Simulation summary

| Compound | Symmetry | Case | Functional | Remark | Result | experiment |
|---|---|---|---|---|---|---|
| monoclinic ordered Sn0.5Si0.5 | P21, monoclinic | - | PBEsol | - | theoretical band gap 0.00 eV | - |
| monoclinic Sn3Ag8 | C2/m, monoclinic | aluminum replacing tin (next to 11 Ag and 1 Sn), 1 in 9 | HSE06 | doubtful: it includes the strain energy of another functional's geometry | substitution energy -0.10 eV | - |
| monoclinic W3Zr3N4 | C2, monoclinic | (100) slab, 11.8 Å film | HSE06 | doubtful: it includes the strain energy of another functional's geometry | surface energy 2.08 J/m² | - |
| orthorhombic CuMn3O4 | Fmmm, orthorhombic | - | rMS-RPBEl | - | theoretical band gap 0.00 eV | - |
| tetragonal ZrTbSb | I4/mmm, tetragonal | - | PBEsol+SOC | - | density of states within about 0.2 eV of the Fermi level 3.341 states/eV per atom; largest spin moment on one atom 5.735 μB; largest orbital moment on one atom, in size 1.829 μB | ordered moment 5.6 μB (powder, for Tb, 2 K, neutron diffraction) |
| Ga4N3As | Pm | neutral Ga vacancy (site 7 of 8), 32-atom cell | r²SCAN | - | density of states within about 0.4 eV of the Fermi level 0.092 states/eV per atom | - |
| trigonal ZrHf2C2N | P-3m1, trigonal | (11-20) slab, 4.9 Å film | r²SCAN | - | work function 3.40 eV | - |
| LaIrAl3 | I4mm | (100) surface, 10.7 Å film | LDA (VWN) | - | density of states within about 0.2 eV of the Fermi level 0.737 states/eV per atom | - |